First-principles data

## K2NiSe2O6 in R-3m
PBE+U results
largest spin moment on one atom: 1.800 μB

## Ga6PAs2Sb3 in Pm
DFT (PBEsol) results
remark: without LO-TO splitting
top optical phonon: 329 cm⁻¹

## GaAl4As5 in Imm2
DFT (LDA) results
remark: doubtful
mean electron mass: 0.31 electron masses

## AlBP2 in P-3m1
PBE+D3(BJ) results
density: 2.911 g/cm³
mean distance to the nearest neighbour: 2.105 Å
lattice constant a: 3.258 Å
lattice constant c: 12.38 Å
mean distance from the P site to its 3 nearest neighbours: 2.178 Å

## Mo3SnS8 in Pmm2, +2.4% biaxial strain in the (010) plane, other dimensions held
PBE+D3(BJ) results
calculated band gap: 0.00 eV

## LiSbHf2O6 in I-42m, at 4 GPa
DFT (PBE) results
mean electron mass: 0.48 electron masses

## β-MoSi2 in P6222
PET-OMat-S (machine-learned potential) results
remark: without LO-TO splitting
top optical phonon: 411 cm⁻¹
experiment: MoSi2 (I4/mmm): highest zone-centre phonon 440 cm⁻¹ (Raman scattering)

## NaAuTe in P6_3/mmc
DFT (r2SCAN) results
remark: without LO-TO splitting
top optical phonon: 129 cm⁻¹

## TiSiC2 in R3m
DFT (PBEsol) results
calculated smallest direct gap: 1.357 eV

## As2S2Te in I4_1md
vdW-DF2 results
remark: doubtful: so small a gap may close between the k-points
calculated band gap: 0.02 eV

## CuCdO2 in P3m1
rSCAN results
calculated band gap: 0.00 eV

## CoNi3Si8 in Pmmm, +3.6% uniaxial strain along [001], other dimensions held
MACE-MPA-0 (machine-learned potential) results
energy relative to the unstrained cell: 12.65 meV/atom
uniaxial stress, positive in tension: 8.031 GPa

## ScInN2 in Cm
DFT (PBEsol) results
energy of formation: -0.92 eV per atom

## BaRu2Bi2 in I4/mmm
revPBE results
volume: 27.5 Å³ per atom

## SiC in P-6m2, +1% uniaxial strain along [1-100]
LAK results
mean electron mass: 0.45 electron masses
experiment: unstrained SiC (alpha, wurtzite, P63mc): electron mass 0.6 m_e (300 K)

## HfZr in P-6m2
DFT (PBEsol) results
density: 10.17 g/cm³
mean distance to the nearest neighbour: 3.121 Å
lattice constant a: 3.171 Å
lattice constant c: 5.055 Å
shortest distance from Zr to another atom: 3.121 Å

## Ni2Ti4O9F2 in C2/m
PBE+U results
net moment: 0.23 μB per atom

## Ba2ZrTiO6 in P4mm
GW (G₀W₀@PBE) results
calculated smallest direct gap: 4.074 eV

## MnMoP2 in P-3m1
DFT (PBE) results
remark: doubtful: it includes the strain energy of another functional's geometry
energy of formation: -0.55 eV per atom

## CuAu-ordered GaInP2 in P-4m2, +2.4% biaxial strain in the (001) plane
GLLB-SC results
calculated smallest direct gap: 1.696 eV
experiment: unstrained Ga0.5In0.5P (alloy, F-43m): band gap 1.9 eV (298 K, direct, random alloy (disordered Ga/In))

## Ga3AlP2As2 in Pmm2
DFT (PBE) results
lattice constant a: 3.978 Å
lattice constant b: 3.979 Å
lattice constant c: 11.23 Å
density: 4.185 g/cm³
mean distance to the nearest neighbour: 2.419 Å
shortest distance from Al to its first shell of neighbours: 2.399 Å

## cubic perovskite RbPbI3
MS2 results
hole mass (harmonic mean over directions): 0.120 m_e
shear modulus (Hill average): 7.36 GPa
Young's modulus (Hill average): 19.27 GPa
elastic constant C11: 41.58 GPa
elastic constant C12: 4.44 GPa

## AlB3As4 in Imm2
GFN1-xTB (tight binding) results
remark: doubtful: it relaxed to a cell whose proportions differ from the given one's by over 8%
density of states within about 0.2 eV of the Fermi level: 0.188 states/eV per atom

## CdZnSSe in Cm
rSCAN results
hole mass (harmonic mean over directions): 0.374 m_e